Computed values

DFT-HSE06 predicts that rhombohedral Ca3NiMnO6 (R-3c, #167) (-3.6% biaxial strain in the (11-20) plane, other dimensions held) (remark: not the ground state) has a strong-absorption edge at α = 10 × 10⁴ cm⁻¹ of 4.938 eV, a power reflection coefficient at 589 nm of 12.42 %, a real part of the complex refractive index at 589 nm of 2.088, an extinction coefficient k at 589 nm of 0.000, a real part of the complex refractive index at 193 nm of 2.138 and an extinction coefficient k at 193 nm of 0.866. OFR2 gives hexagonal SnTe (P6_3/mmc, #194) (started as wurtzite) a strong-absorption edge at α = 10 × 10⁴ cm⁻¹ of 0.856 eV, a power reflection coefficient at 589 nm of 48.78 %, a real part of the complex refractive index at 589 nm of 3.490, an extinction coefficient k at 589 nm of 2.663, a real part of the complex refractive index at 193 nm of 1.333 and an extinction coefficient k at 193 nm of 1.554. When SnTe (Fm-3m) is measured, the refractive index is 6.5 (at 1000 nm, 298 K). DFT-r2SCAN predicts that monoclinic CaPbP2O8 (C2/c, #15) (on the lattice of CaGeP2O8) has a strong-absorption edge at α = 10 × 10⁴ cm⁻¹ of 3.630 eV, a power reflection coefficient at 589 nm of 9.959 %, a real part of the complex refractive index at 589 nm of 1.922, an extinction coefficient k at 589 nm of 0.000, a real part of the complex refractive index at 193 nm of 1.744 and an extinction coefficient k at 193 nm of 0.303. DFT-r2SCAN gives Zr4Au4AlGa3 (P-43m) (+1% uniaxial strain along [001]) a strong-absorption edge at α = 10 × 10⁴ cm⁻¹ of 1.403 eV, a power reflection coefficient at 589 nm of 52.69 %, a real part of the complex refractive index at 589 nm of 5.282, an extinction coefficient k at 589 nm of 2.279, a real part of the complex refractive index at 193 nm of 1.605 and an extinction coefficient k at 193 nm of 2.054. evGW0@r²SCAN predicts that Pb5ZnS3Te3 (P3m1) has a strong-absorption edge at α = 10 × 10⁴ cm⁻¹ of 1.770 eV, a power reflection coefficient at 589 nm of 49.11 %, a real part of the complex refractive index at 589 nm of 5.359, an extinction coefficient k at 589 nm of 1.299, a real part of the complex refractive index at 193 nm of 1.179 and an extinction coefficient k at 193 nm of 1.832. B1WC predicts that SO2 (Aea2) (-0.8% uniaxial strain along [100]) has a strong-absorption edge at α = 10 × 10⁴ cm⁻¹ of 5.152 eV, a power reflection coefficient at 589 nm of 6.309 %, a real part of the complex refractive index at 589 nm of 1.671, an extinction coefficient k at 589 nm of 0.000, a real part of the complex refractive index at 193 nm of 2.239 and an extinction coefficient k at 193 nm of 0.656. As measured, SO2 (Aea2) has a refractive index of 1.48 (film, at 670 nm, 85 K, two-angle laser interferometry). HSEsol gives hexagonal LaSeH (P-6m2, #187) (on the lattice of LuSeH) a strong-absorption edge at α = 10 × 10⁴ cm⁻¹ of 3.848 eV, a power reflection coefficient at 589 nm of 24.58 %, a real part of the complex refractive index at 589 nm of 2.966, an extinction coefficient k at 589 nm of 0.000, a real part of the complex refractive index at 193 nm of 2.304 and an extinction coefficient k at 193 nm of 2.385. DFT-r2SCAN predicts that Cd3HgS4 (Amm2) (-1.5% biaxial strain in the (010) plane) has a strong-absorption edge at α = 10 × 10⁴ cm⁻¹ of 2.641 eV, a power reflection coefficient at 589 nm of 19.50 %, a real part of the complex refractive index at 589 nm of 2.553, an extinction coefficient k at 589 nm of 0.251, a real part of the complex refractive index at 193 nm of 2.180 and an extinction coefficient k at 193 nm of 1.208. DFT-HSE06 predicts that cubic Fr2PtF6 (Fm-3m, #225) has a strong-absorption edge at α = 10 × 10⁴ cm⁻¹ of 7.270 eV, a power reflection coefficient at 589 nm of 4.422 %, a real part of the complex refractive index at 589 nm of 1.532, an extinction coefficient k at 589 nm of 0.000, a real part of the complex refractive index at 193 nm of 1.774 and an extinction coefficient k at 193 nm of 0.000. DFT-PBEsol predicts that Mg2Zn2S2TeSe (Pm) has a strong-absorption edge at α = 10 × 10⁴ cm⁻¹ of 3.307 eV, a power reflection coefficient at 589 nm of 22.42 %, a real part of the complex refractive index at 589 nm of 2.794, an extinction coefficient k at 589 nm of 0.106, a real part of the complex refractive index at 193 nm of 2.069 and an extinction coefficient k at 193 nm of 1.925. TPSS predicts that monoclinic Mg2Ta2O7 (C2/m, #12) has a strong-absorption edge at α = 10 × 10⁴ cm⁻¹ of 4.691 eV, a power reflection coefficient at 589 nm of 11.15 %, a real part of the complex refractive index at 589 nm of 2.002, an extinction coefficient k at 589 nm of 0.000, a real part of the complex refractive index at 193 nm of 2.305 and an extinction coefficient k at 193 nm of 0.628. DFT-HSE06 predicts that KBaP (F-43m) has a strong-absorption edge at α = 10 × 10⁴ cm⁻¹ of 2.673 eV, a power reflection coefficient at 589 nm of 21.48 %, a real part of the complex refractive index at 589 nm of 2.727, an extinction coefficient k at 589 nm of 0.041 and an extinction coefficient k at 193 nm of 1.305.